Calculated properties

Within r²SCAN, LaCu4In in F-43m (+2% biaxial strain in the (001) plane) is found to have a lowest zone-center optical phonon frequency (negative if imaginary) of 94.96 cm⁻¹.
Within r2SCAN+D3(BJ)-ATM, InPOTeSe2 in P1, No. 1 (remark: without LO-TO splitting) is found to have a highest-frequency Γ mode without LO–TO splitting of 992 cm⁻¹.
Within MACE-MPA-0 (machine-learned potential), LaOF in P4/nmm, No. 129 (on the lattice of PrOF) is found to have a lowest zone-center optical phonon frequency (negative if imaginary) of 89.42 cm⁻¹.
Within r2SCAN+SOC, kesterite Cu2ZnSnS4 (+3% uniaxial strain along [001], other dimensions held) is found to have an energy relative to the unstrained structure of 5.613 meV atom⁻¹ and a σ_uniaxial (tensile > 0) of 2.981 GPa.
Within PBEsol, Na3HF2 in Immm, No. 71 (+1.6% uniaxial strain along [001]) is found to have a volume of 12.9 Å³/atom.
In the lab, unstrained LiH (Fm-3m) shows a density of 0.78 g/cm³ (288 to 293 K). Within r²SCAN, LiH in R3m (-4.5% biaxial strain in the (0001) plane) is found to have a cell length a of 2.662 Å, a unit-cell parameter c of 14.50 Å, a ρ of 0.890 g/cc, a ⟨dNN⟩ of 1.937 Å, a shortest Li–neighbor distance in the first coordination shell of 1.928 Å and a longest Li–neighbour distance in the first coordination sphere of 2.000 Å.
AgCu in P4/mmm, No. 123 was studied in HISS+SOC, where its calculated E_gap equals 0.00 eV.
Measurements on ZrNi2 (Fd-3m) find a volume of 13.78 Å³/atom (diffraction). Within HSE06, ZrNi2 in Fd-3m is found to have a volume of 13.8 Å³/atom.